First-principles data

| crystal | space group | system | functional | remark | result | experimental value |
|---|---|---|---|---|---|---|
| K2TeCl4Br2 | I4/mmm | - | vdW-DF3-opt1 | - | volume 29.2 Å³/atom | - |
| URuGa | P-62m | +2.25% uniaxial strain along [0001] | PBEsol+SOC | - | magnetic moment 0.40 μB/atom | - |
| NbPt | R$\bar{3}$m | - | PET-OMAD-S (machine-learned potential) | - | lowest optical phonon at the zone centre (negative if imaginary) 103.5 cm⁻¹ | - |
| Ba$_{2}$ZrTiO$_{6}$ | P4/mmm | - | PBEsol | without LO-TO splitting | highest zone-center phonon 703 cm-1 | - |
| L10 FeNi | P4/mmm | -1.2% uniaxial strain along [001] | r2SCAN | - | density of states within about 0.2 eV of the Fermi level 0.583 states/eV per atom; mean Fermi velocity 5.132 10⁵ m/s; spin polarisation near the Fermi level -51.25 %; largest spin moment on one atom 2.847 μB | unstrained FeNi (alloy, Fm-3m): ordered moment 2.6 μB (for Fe, neutron diffuse scattering) |
| Ta$_{3}$NbC$_{4}$ | Fmm2 | - | PBEsol+DMFT | - | largest lasting moment of a d shell in the paramagnet 0.124 μB; largest instantaneous moment of a d shell 1.658 μB; mass enhancement of the quasiparticles 1.022 | - |
| TaMnIr2 | P4/mmm | spins 120° spiral | BLYP | - | largest spin moment on one atom 2.678 μB | - |
| Rb$_{2}$MgCl$_{2}$Br$_{2}$ | I4/mmm | - | PBEsol | - | formation energy -1.91 eV/atom | - |